Simulation summary

* CdO6Rb2SSe (#166), 0% unlike-species pairs, R-3m ordering: PBEsol formation energy per atom -1.48 eV atom⁻¹
* indium monosulfide (#12): SevenNet-0+D3(BJ) (machine-learned potential) (remark: without LO-TO splitting) highest-frequency Γ mode without LO–TO splitting 287 cm^-1 [measured: InS (Pnnm): highest zone-centre phonon 317.6 cm⁻¹ (single crystal, 300 K, Raman scattering)]
* SSeV (#186), in the unit cell of SnSSe: LDA magnetic moment per atom 0.35 Bohr magnetons per atom
* ZnTiCSe (R3m): SevenNet-l3i5 (machine-learned potential) (remark: without LO-TO splitting) highest-frequency Γ mode without LO–TO splitting 775 cm^-1
* GaLi2Sr (#166): PBE density of states within about 0.2 eV of the Fermi energy 0.615 states/eV per atom, average electron speed at the Fermi level 4.050 10⁵ m/s
* Zr2CS MAX phase (P63/mmc), at 5 GPa: SCAN cell volume per atom 15.0 Å3/atom [measured: Zr2CS (P63/mmc) at ambient pressure: volume 15.12 Å³/atom (diffraction)]
* Cu2O4SnZn (#164): PBE (remark: doubtful: it includes the strain energy of another functional's geometry) formation energy per atom -0.73 eV atom⁻¹
* Au2Cu2In3Sn (#25), (001) biaxial strain, ε = -0.5%: PBE density of states within about 0.2 eV of the Fermi energy 0.328 states/eV per atom, strain-induced change in total energy 0.308 meV/atom, mean in-plane stress (negative in compression) -0.469 GPa
* ordered YSc0.5Ga0.5N2 (#166): PBE lowest Γ-point phonon frequency excluding acoustic modes (imaginary reported as negative) 65.34 cm^-1, average electronic part of the relative permittivity 10.05
* O2SnZn (#99), under an applied pressure of 1.5 GPa: r2SCAN+rVV10 conduction-band effective mass 0.46 m_0
* CrNW (#129), uniaxial strain ε = +1% along [110]: PBE unit cell dimension a 2.984 Å, cell length c 7.307 Å, density ρ 12.75 g cm⁻³, nearest-neighbor distance averaged over all atoms 2.061 Å, shortest center-to-vertex distance in the Cr coordination polyhedron 2.025 Å, maximum first-shell Cr–neighbour separation r_max 2.025 Å
* ordered InP0.5As0.5 (#156), 38% unlike-species pairs, P3m1 ordering: PBEsol density ρ 5.203 g cm⁻³, nearest-neighbor distance averaged over all atoms 2.575 Å, unit cell dimension a 4.222 Å, cell length c 27.75 Å
* ordered GeSe0.5Te0.5 (#8), uniaxial strain ε = +0.75% along [010]: SevenNet-0 (machine-learned potential) cell volume per atom 26.8 Å3/atom
* ordered Ga0.25Sc0.5In0.25N (#123): SevenNet-0 (machine-learned potential) modulus of rigidity (Hill average) 106.9 GPa, Hill Young's modulus E_H 272.7 GPa, elastic stiffness coefficient c11 333.1 GPa, elastic stiffness coefficient c12 131.5 GPa, elastic stiffness coefficient c13 138.7 GPa, elastic stiffness coefficient c33 340.2 GPa
* ordered MoSe0.5Te1.5, sheet, +1% uniaxial strain along the shortest lattice vector: WC (remark: doubtful) EA 4.01 eV
* C15 Bi2K: r2SCAN cell volume per atom 36.2 Å3/atom
* Co2FeNi (#123), (001) biaxial strain, ε = +3.6%: PBEsol density of states within about 0.2 eV of the Fermi energy 1.154 states/eV per atom, average electron speed at the Fermi level 2.767 10⁵ m/s, spin polarisation near the Fermi level -65.48 %, highest spin magnetic moment among all atomic sites 2.432 μ_B, strain-induced change in total energy 20.82 meV/atom, mean in-plane stress (negative in compression) 7.706 GPa
* AsCaCdI (#25): WC formation energy per atom -0.77 eV atom⁻¹
* W6MoN7 (P-6m2), +1% biaxial strain in the (11-20) plane: PBEsol density of states within about 0.4 eV of the Fermi energy 0.523 states/eV per atom, strain-induced change in total energy 4.997 meV/atom, mean in-plane stress (negative in compression) 7.761 GPa
* half-Heusler AuScSn (#216): HSE03 calculated band gap 0.18 eV
* NaKNiF4 (I4mm): PBEsol cell volume per atom 13.8 Å3/atom
* Mn3FeAs4 (Pm): SevenNet-l3i5 (machine-learned potential) lowest Γ-point phonon frequency excluding acoustic modes (imaginary reported as negative) 107.1 cm^-1
* ordered Mg0.5Hg0.5S (#160): PBEsol Θ_D (elastic) 210.2 K
* CaPd5 (#191): PET-OMAD-S (machine-learned potential) cell volume per atom 17.5 Å3/atom [measured: volume 16.15 Å³/atom (diffraction)]